When trigonal Te (space group P3221) is calculated with GGA-PBE (remark: without LO-TO splitting), the highest zone-center phonon is 128 cm⁻¹. In the lab, it shows a highest zone-centre phonon of 140 cm⁻¹ (trigonal, 300 K, Raman scattering).
When Na2MgCd (space group P63/mmc) is calculated with GGA-PBE (remark: without LO-TO splitting), the highest zone-center phonon is 228 cm⁻¹.
When CeOSe (space group F-43m) is calculated with DFT-LDA (remark: without LO-TO splitting), the highest zone-center phonon is 235 cm⁻¹.
We ran PBE+D3(BJ) on RbSrBr2I (space group P4/mmm) (remark: without LO-TO splitting) and found that its highest zone-center phonon is 180 cm⁻¹.
We ran EAM (force field) on Pd5Ni3 (space group Cmm2) (remark: without LO-TO splitting) and found that its highest zone-center phonon is 243 cm⁻¹.
When hexagonal-diamond germanium is calculated with revPBE (remark: without LO-TO splitting), the highest zone-center phonon is 273 cm⁻¹. Measurements on it find a highest zone-centre phonon of 299 cm⁻¹ (4-layer polytype, powder, Raman).
We ran GGA-PBEsol on TiO2 (titanium dioxide) (space group Pnma) (remark: without LO-TO splitting) and found that its highest zone-center phonon is 1004 cm⁻¹. Experiment gives TiO2 (rutile, P42/mnm) a highest zone-centre phonon of 826 cm⁻¹ (Raman).
When orthorhombic lithium magnesium nitride is calculated with PET-OMAD-S (machine-learned potential) (remark: without LO-TO splitting), the highest zone-center phonon is 608 cm⁻¹.
We ran GFN1-xTB (tight binding) on TiS (titanium monosulfide) (space group P-6m2) (ε_[0001] = -2%, uniaxial) (remark: without LO-TO splitting) and found that its highest zone-center phonon is 298 cm⁻¹.
We ran PBE+D4 on RbCdF3 (rubidium cadmium fluoride) (space group Pm-3m) (at the lattice parameters of CsCdF3) (remark: without LO-TO splitting) and found that its highest zone-center phonon is 362 cm⁻¹.
We ran vdW-DF-cx on Sb2Te3 (antimony telluride) (space group R-3m) (remark: without LO-TO splitting) and found that its highest zone-center phonon is 165 cm⁻¹. Measurements on it find a highest zone-centre phonon of 165 cm⁻¹ (rhombohedral, Raman spectroscopy).
We ran r2SCAN meta-GGA on KTaO3 (space group Pm-3m) (-3% biaxial strain in the (001) plane) (remark: without LO-TO splitting) and found that its highest zone-center phonon is 650 cm⁻¹. Experiment gives unstrained KTaO3 (cubic perovskite, Pm-3m) a highest zone-centre phonon of 838 cm⁻¹ (232 K, infrared reflectance).
We ran GGA-PBE on GaAlAs2 (space group P-4m2) (on the lattice of GaAlP2) (remark: without LO-TO splitting) and found that its highest zone-center phonon is 408 cm⁻¹.
When LaAlInN3 (space group P3m1) (at the lattice parameters of YAlInN3) is calculated with GGA-PBEsol (remark: without LO-TO splitting), the highest zone-center phonon is 627 cm⁻¹.
When LuScO3 (lutetium scandate) (space group R3m) (ε_[0001] = +1.5%, uniaxial) is calculated with GGA-PBEsol (remark: without LO-TO splitting), the highest zone-center phonon is 610 cm⁻¹.
When famatinite-type Ga0.75Al0.25As ((100)-plane biaxial strain: +1.5%) is calculated with GGA-PBEsol (remark: without LO-TO splitting), the highest zone-center phonon is 349 cm⁻¹.